First-principles data

Compound, Symmetry, System, experiment, Method, Result
indium monotelluride, R3̄m, "sheet, 2-layer slab", "InTe (P63/mmc): band gap 1.8 eV (film, 2 layers, scanning tunnelling spectroscopy)", HSEsol, calculated minimum direct band gap 1.536 eV; hole effective mass (harmonic mean over directions) 2.314 m0
GaBNP, C2/m, "sheet, 2 layers", -, HSE06+D3, calculated minimum direct band gap 3.130 eV